| crystal | space group | case | observed | method | remark | result |
|---|---|---|---|---|---|---|
| Ba3CaRu2O8Cl | P1 | far pair | - | vdW-DF-cx | - | D(E) averaged from about 0.4 eV below to about 0.4 eV above E$_F$ 0.583 states/eV per atom |
| Cu | Fm-3m | V substituting for Cu, 6.25% V | - | PBEsol+DMFT | - | maximum dynamically screened moment of a d shell in the paramagnetic state 2.746 μ_B; instantaneous d-shell moment (maximum over sites) 3.098 μ_B |
| AlB$_2$N$_3$ | - | O on the N site in a sheet, 8.33% O-doped | - | DFT-PBEsol | doubtful | work function φ 2.19 eV |
| Sc3Ru3BP2 | P-62m | - | - | DFT-r2SCAN | - | cell length a 6.565 Å; unit-cell parameter c 3.402 Å; mass density 6.681 g/cm³; mean NN distance 2.455 Å; smallest interatomic separation 2.312 Å |
| TaGaOCl4 | C2 | sheet, 2-layer | - | rVV10 | - | electron affinity 5.24 eV |
| PtPdAl | Pnma, no. 62 | neutral Pt antisite on the Pd site, supercell of 24 atoms | - | DFT-HSE06 | - | D(E) averaged from about 0.4 eV below to about 0.4 eV above E$_F$ 0.269 states/eV per atom |
| Ir$_2$Ni | Immm, no. 71 | (010) surface plane, 12.9 Å thick film | - | optB88-vdW | - | D(E) averaged from about 0.2 eV below to about 0.2 eV above E$_F$ 1.302 states/eV per atom |
| Pt$_2$Pd | I4/mmm, no. 139 | (110) surface plane, 5.9 Å thick film | - | DFT-r2SCAN | - | D(E) averaged from about 0.2 eV below to about 0.2 eV above E$_F$ 1.838 states/eV per atom |
| Co$_3$Ni$_2$Cu$_2$ | R3m, no. 160 | - | - | PET-OMat-S (machine-learned potential) | - | Voigt–Reuss–Hill shear modulus 78.99 GPa; E$_{VRH}$ 206.2 GPa; elastic stiffness constant C$_{11}$ 316.5 GPa; elastic stiffness constant C$_{12}$ 124.5 GPa; elastic stiffness constant C$_{13}$ 95.28 GPa; elastic stiffness constant C$_{33}$ 327.1 GPa |
| Y$_3$ScO$_6$ | R$\bar{3}$, no. 148 | K on the Sc site (site 1 of 2), 1 of 4 replaced | - | DFT-r2SCAN | - | cell length a 9.478 Å; unit-cell parameter c 11.21 Å; mean dopant–neighbour distance over the 6 closest atoms 2.422 Å; ΔV$_{atom}$/V$_{atom}$ 3.120 % |
| Ca$_2$Cu$_2$Si | C2/c, no. 15 | - | - | DFT-PBEsol | - | formation enthalpy -0.32 eV atom⁻¹ |
| Pt$_5$NiGeSi$_2$ | Amm2, no. 38 | (010) surface plane, 11.5 Å thick film | - | HISS | doubtful: it includes the strain energy of another functional's geometry | surface energy γ 1.76 J m⁻² |
| Mn$_2$Pd$_3$ | I4/mmm, no. 139 | - | Mn0.80Pd1.20 (alloy, CuAuI type, P4/mmm): ordered moment 4.2 μB (for Mn, 298 K, neutron diffraction) | r2SCAN+rVV10 | not the ground state | D(E) averaged from about 0.2 eV below to about 0.2 eV above E$_F$ 0.349 states/eV per atom; near-E$_F$ spin polarization -34.10 %; max. atomic spin moment m$_s$ 4.196 μ_B |
| UIrAl | P$\bar{6}$2m, no. 189 | - | a = 6.958 Å (295 K) | DFT-PBEsol | - | cell length a 6.795 Å; unit-cell parameter c 4.085 Å; mass density 13.94 g/cm³; mean NN distance 2.704 Å; smallest interatomic separation 2.598 Å |
| Cd$_2$GeAs$_4$ | Pnma, no. 62 | Hg on the Cd site, 1 of 8 replaced | - | PET-MAD-S 1.6 (machine-learned potential) | - | substitution energy 0.61 eV |
| MgZr$_4$Zn | P4/mmm, no. 123 | (110) surface plane, 8.9 Å thick film | - | DFT (LDA) | - | D(E) averaged from about 0.2 eV below to about 0.2 eV above E$_F$ 1.419 states/eV per atom |
| Ir$_4$BiSb$_3$Se$_4$ | R3, no. 146 | - | - | DFT-PBEsol | - | hole effective mass (harmonic mean over directions) 0.367 mₑ; median photon energy hν for optical transitions 3.105 eV; enthalpy of mixing ΔH$_{mix}$ from the P213 end members IrBiSe and IrSbSe 4.348 meV atom⁻¹ |
| elpasolite Cs$_2$NaUCl$_6$ | - | Se on the Cl site, 16.7% Se-doped | - | PBEsol+U | doubtful | theoretical widest band gap in the vicinity of the Fermi level 2.238 eV |
| Ir4Ni | C2/m | Cu substituting for Ir, 1 in 24 | - | rVV10 | doubtful: it includes the strain energy of another functional's geometry | substitution energy 0.29 eV |
| AsSeCl | C2/m, no. 12 | - | - | PBEsol+D3 | - | K$_0$ 32 GPa |
| RbCaVCl6 | P312 | neutral V interstitial, 27-atom cell | - | HLE17 | - | total magnetization of the cell 11 μ_B; max. atomic spin moment m$_s$ 2.794 μ_B |
| Ru$_2$PtNiAl$_4$ | R$\bar{3}$m, no. 166 | neutral H interstitial, supercell size: 32 atoms, reference: pure elements | - | SevenNet-0 (machine-learned potential) | - | defect formation energy 0.47 eV |
| VMo2CrN4 | P3m1 | Ta substituting for V, 1 in 4 | - | vdW-DF2 | doubtful: it includes the strain energy of another functional's geometry | substitution energy 0.05 eV |
| half-Heusler TiPtGe | F-43m | - | - | WC | - | theoretical widest band gap in the vicinity of the Fermi level 0.870 eV; theoretical ε(lowest unoccupied) − ε(highest occupied) 0.870 eV |
| iron disilicide | P4/mmm, no. 123 | Ag on the Si site, 1 of 16 replaced | - | DFT-r2SCAN | - | cell length a 2.689 Å; unit-cell parameter c 5.194 Å; mean dopant–neighbour distance over the 5 closest atoms 2.574 Å; ΔV$_{atom}$/V$_{atom}$ 2.453 % |
| Fe$_5$Co$_6$Ga | Immm, no. 71 | - | - | DFT-PBEsol | - | K$_0$ 213 GPa |
| RuPd$_2$NiGe$_2$ | P4$_2$/nmc, no. 137 | (001) surface plane, 19.1 Å thick film | - | DFT-PBEsol | - | D(E) averaged from about 0.2 eV below to about 0.2 eV above E$_F$ 0.936 states/eV per atom |
| Pb$_3$Sn$_2$SeTe$_4$ | Imm2, no. 44 | (100) surface plane, 8.9 Å thick film | - | HISS | - | valence band maximum below the vacuum level 4.83 eV |
| Zr$_2$Ru$_3$PdSi$_3$ | Amm2, no. 38 | (010) surface plane, 10.9 Å thick film | - | DFT-PBEsol | - | surface energy γ 2.52 J m⁻² |
| GeSi$_{11}$C$_2$ | Cm, no. 8 | neutral Si antisite on the C site (site 2 of 2), supercell size: 28 atoms, reference: pure elements | - | DFT-r2SCAN | - | defect formation energy -0.95 eV |
| Sr2ZrO4 | Pbam | - | - | MACE-MPA-0 (machine-learned potential) | - | formation enthalpy -3.22 eV atom⁻¹ |
| 4H-SnS2 | P63mc | Ag substituting for Sn, 1 in 8 | - | MACE-MPA-0+D3(BJ) (machine-learned potential) | - | substitution energy 3.11 eV |